## tetragonal TiAu2 (space group I4/mmm, #139), -1.2% (100) biaxial strain
DFT (r2SCAN) results
volume per atom: 16.8 A^3/atom
observed: unstrained TiAu2 (I4/mmm): volume = 16.74 Å³/atom (diffraction)

## triclinic BeInAlTeSe3 (space group P1, #1)
DFT (r2SCAN) results
remark: without LO-TO splitting
highest phonon wavenumber at q = 0 (without LO–TO splitting): 462 cm-1

## orthorhombic ordered Ta2.5Nb0.5CN2 (space group Amm2, #38)
DFT (PBEsol) results
DOS near E_F (about ±0.4 eV): 0.247 states/eV per atom
Voigt–Reuss–Hill shear modulus: 176.4 GPa
Young's modulus E in the Hill approximation: 444.8 GPa
ν_VRH: 0.261
aggregate compressional wave velocity V_P: 6.469 km s⁻¹
polycrystalline shear wave velocity: 3.682 km s⁻¹

## tetragonal ordered RbLiTe0.75Se0.25 (space group I4mm, #107)
DFT (PBEsol) results
formation energy per atom: -1.09 eV per atom

## monoclinic Ag3As11 (space group Cm, #8)
DFT (r2SCAN) results
formation energy per atom: 0.01 eV per atom

## rhombohedral ordered MgS0.5Te0.5 (space group R3m, #160)
DFT (r2SCAN) results
volume per atom: 27.8 A^3/atom

## Li2GeS3 (space group Imm2)
BLYP results
remark: without LO-TO splitting
highest phonon wavenumber at q = 0 (without LO–TO splitting): 392 cm-1

## orthorhombic BeHg2Te3 (space group Cmc2_1, #36)
PET-OMat-S+D3(BJ) (machine-learned potential) results
Voigt–Reuss–Hill shear modulus: 19.20 GPa
Young's modulus E in the Hill approximation: 50.57 GPa
ν_VRH: 0.317
aggregate compressional wave velocity V_P: 3.119 km s⁻¹
polycrystalline shear wave velocity: 1.614 km s⁻¹
Debye temperature from elastic constants: 173.5 K

## tetragonal RbLiSe (space group P4/nmm, #129), in the KLiSe lattice
DFT (PBEsol) results
second-order elastic constant C33: 55.08 GPa
second-order elastic constant C44: 10.38 GPa
ν_VRH: 0.303
aggregate compressional wave velocity V_P: 3.768 km s⁻¹
polycrystalline shear wave velocity: 2.003 km s⁻¹
Debye temperature from elastic constants: 231.7 K

## RbBrF2 (space group P63/mmc), +1% biaxial strain in the (0001) plane
DFT (PBEsol) results
energy difference ΔE with respect to the unstrained lattice: 0.222 meV/atom
half-trace of the in-plane stress tensor (compression negative): 0.179 GPa

## Ba4TeS3 (space group Pm-3m)
MS2 results
remark: doubtful: it includes the strain energy of another functional's geometry
E_mix (ref. BaTe and BaS, both Fm-3m): 74.23 meV/atom

## rhombohedral ordered Sn0.5Ge1.5O3 (space group R3, #146)
rVV10 results
volume per atom: 14.7 A^3/atom

## CaV2O6 (space group C2/m)
HSE06+BSE results
binding energy of the lowest zero-momentum exciton: 2.151 eV
lowest optically allowed excitonic transition energy: 3.286 eV

## Mg6InAl (space group Amm2)
r²SCAN+rVV10 results
calculated E_g: 0.00 eV

## rhombohedral Ti3VO6 (space group R3, #146)
DFT (r2SCAN) results
DOS near E_F (about ±0.4 eV): 0.379 states/eV per atom
spin polarization near the Fermi level: -56.02 %
highest Gamma-point phonon wavenumber of the calculated cell: 552.4 cm-1
largest local magnetic moment (spin contribution): 1.925 Bohr magnetons
E_mix (ref. V2O3 and Ti2O3, both R-3c): -42.44 meV/atom

## tetragonal PdIn3Zn4 (space group P4/mmm, #123)
DFT (LDA) results
DOS near E_F (about ±0.2 eV): 0.323 states/eV per atom

## HgP2 (space group P63/mmc), at 8 GPa
r²SCAN+D3(BJ) results
remark: doubtful: it relaxed to a cell whose proportions differ from the given one's by over 8%
min. optical phonon freq. at Γ (imag. as negative): 28.91 cm-1

## tetragonal MgZn2S3 (space group P-4m2, #115)
G0W0+BSE results
n at 589 nm including e–h interaction: 2.370

## cubic VCoSi (space group F-43m, #216), ε_biax = +2.4% in the (001) plane, all other strains zero
MS2 results
calculated lowest direct bandgap: 1.340 eV

## monoclinic Ba2C2Te (space group C2/m, #12)
HISS results
min. optical phonon freq. at Γ (imag. as negative): 70.08 cm-1

## NiAl2 (space group Cmcm)
DFT (LDA) results
volume per atom: 12.8 A^3/atom

## orthorhombic ordered Cd0.2Mg0.8S0.2Se0.8 (space group Imm2, #44)
hybrid DFT (HSE06) results
calculated E_g: 3.09 eV

## tetragonal Li7O2Cl3 (space group I4/mmm, #139)
DFT (r2SCAN) results
density: 2.076 g/cc
avg. NN distance r_NN: 2.074 angstrom
a: 3.826 angstrom
lattice parameter c: 20.43 angstrom
average Cl-site bond length (first coordination sphere): 2.703 angstrom

## rhombohedral In7N2P4As (space group R3m, #160), -1.5% [11-20] uniaxial strain
hybrid DFT (HSE06) results
calculated lowest direct bandgap: 0.264 eV
energy difference ΔE with respect to the unstrained lattice: 1.091 meV/atom
σ (uniaxial, tension positive): -1.374 GPa

## monoclinic NiPtAg2O4 (space group P2/m, #10), +3% [010] uniaxial strain
BEEF-vdW results
calculated lowest direct bandgap: 0.496 eV

## tetragonal Bi2VSbO8 (space group I-4, #82)
vdW-DF2 results
remark: doubtful: the cell and its end members may not have kept one structure
E_mix (ref. BiVO4 and BiSbO4, both I41/a): 16.7 meV/atom

## Na2Al2Se3S (space group P1)
MS2 results
remark: doubtful
reciprocal of the direction-averaged inverse hole effective mass: 1.724 mₑ

## tetragonal B2PAs (space group I-42d, #122), -4.5% strain along the [110] axis, no transverse cell relaxation
DFT (PBEsol) results
min. optical phonon freq. at Γ (imag. as negative): 211.4 cm-1

## HfAuGa (space group F-43m)
DFT (LDA) results
calculated E_g: 0.59 eV

## monoclinic Au3BiTe4 (space group C2/m, #12)
TM results
calculated E_g: 0.00 eV

## orthorhombic SrO2 (space group Cmcm, #63), -3% [100] uniaxial strain
GAM results
energy difference ΔE with respect to the unstrained lattice: 1.116 meV/atom
σ (uniaxial, tension positive): -0.489 GPa

## rhombohedral Pb2TeI2 (space group R-3m, #166)
r²SCAN+rVV10 results
remark: without LO-TO splitting
highest phonon wavenumber at q = 0 (without LO–TO splitting): 118 cm-1